Simulation summary

formula & space group & case & theory & remark & result & expt. \\
\hline
HfZrGe$_{2}$O$_{8}$ & I$\bar{4}$, no. 82 & +0.75% biaxial strain in the (100) plane & PBEsol & - & computed E$_{g}$ (direct) 4.125 eV & - \\
YAlS3 & R32 & - & HSE06@PBE & - & computed band gap 2.82 eV & - \\
BaPbHf2O6 & Pmm2 & - & PBEsol & without LO-TO splitting & maximum zone-center phonon frequency (no LO-TO splitting) 738 1/cm & - \\
VTaSi4 & C2/m & - & SevenNet-0 (machine-learned potential) & - & volume per atom 13.9 Å³ per atom & - \\
Mo$_{2}$S$_{2}$SeTe & P3m1, no. 156 & +0.5% biaxial strain in the (0001) plane & rVV10 & - & volume per atom 21.3 Å³ per atom & - \\
Mn2FeCo & Pmm2 & -2% uniaxial strain along [001] & LDA & doubtful & computed band gap 0.00 eV & - \\
cinnabar-type HgSe & P3$_{2}$21, no. 154 & +1% biaxial strain in the (0001) plane & GW (G0W0 from PBE) & - & computed band gap 1.09 eV & unstrained HgSe (F-43m): band gap 0.0 eV (zero-gap material) \\
CsBa$_{2}$PCl$_{2}$ & P$\bar{6}$m2, no. 187 & - & LDA & doubtful & harmonic mean of the directional hole effective masses 2.738 m₀ & - \\
In$_{2}$Te$_{3}$ & P3m1, no. 156 & - & PBE & doubtful: it includes the strain energy of another functional's geometry & ΔE (vs. Imm2 phase) 196.0 meV per atom & - \\
CuInO$_{2}$ & R3m, no. 160 & -0.75% uniaxial strain along [11-20] & PET-OMAD-S (machine-learned potential) & - & volume per atom 13.5 Å³ per atom & unstrained CuInO2 (R-3m): volume 13.60 Å³/atom (diffraction) \\
PbGeO$_{2}$Te & I4mm, no. 107 & on the lattice of PbSnO2Te & PBEsol & - & average nearest-neighbor distance ⟨d$_{NN}$⟩ 2.404 angstrom; average nearest-neighbor distance at the 4-coordinate Ge site 2.066 angstrom & - \\
BaNbAsO6 & P312 & - & GW (G0W0 from PBE) & - & computed band gap 3.74 eV & - \\
Pb$_{2}$BiTaO$_{6}$ & P4/mmm, no. 123 & - & SevenNet-0 (machine-learned potential) & - & min. optical phonon freq. at Γ (imag. as negative) -249.0 1/cm & - \\
NaCl-type BaS & - & - & r2SCAN & - & a 6.422 angstrom; crystal density 4.249 g/cm^3; average nearest-neighbor distance ⟨d$_{NN}$⟩ 3.211 angstrom & a = 6.39 Å (rock salt), density 4.25 g/cm³ \\
cubic perovskite LaTiO$_{3}$ & - & +2.4% biaxial strain in the (001) plane & r²SCAN+rVV10 & - & volume per atom 12.5 Å³ per atom & unstrained LaTiO3 (Pm-3m): volume 12.05 Å³/atom (diffraction) \\
TaNbN2 & P-6m2 & - & PET-OMAD-S (machine-learned potential) & - & C$_{44}$ 200.1 GPa; Poisson's ratio from the Hill-averaged bulk and shear moduli 0.255; polycrystalline P-wave velocity 6.730 km s⁻¹; transverse acoustic velocity v$_{T}$ in polycrystalline form 3.859 km s⁻¹; θ$_{D}$^el 583.9 K & - \\
As$_{2}$S$_{3}$ & - & sheet, on the lattice of As2Se3 & PBE0@PBE & - & computed E$_{g}$ (direct) 1.965 eV & - \\
NaAlSi2O6 & C2/c & on the lattice of NaScSi2O6 & SCAN & - & computed E$_{g}$ (direct) 5.106 eV & - \\
NiCu$_{2}$Al & R$\bar{3}$m, no. 166 & - & vdW-DF-cx & - & volume per atom 12.1 Å³ per atom & - \\
monoclinic NaOH & P21/m & +1% biaxial strain in the (001) plane & PBEsol & without LO-TO splitting & maximum zone-center phonon frequency (no LO-TO splitting) 3673 1/cm & - \\
FeNiBP & Pm, no. 6 & at 6 GPa & PBEsol & - & a 4.071 angstrom; unit cell dimension b 3.204 angstrom; unit-cell parameter c 5.661 angstrom; crystal density 7.038 g/cm^3; average nearest-neighbor distance ⟨d$_{NN}$⟩ 2.039 angstrom & - \\
tetragonal BiOBr & - & +0.8% biaxial strain in the (001) plane & LDA & - & average electron effective mass 0.41 m₀ & - \\
CoAl2 & I4/mmm & - & RPBE & - & formation enthalpy -0.41 eV per atom & - \\
YScInN3 & I4mm & -1% biaxial strain in the (100) plane & PBE & doubtful & static k value 107.1 & - \\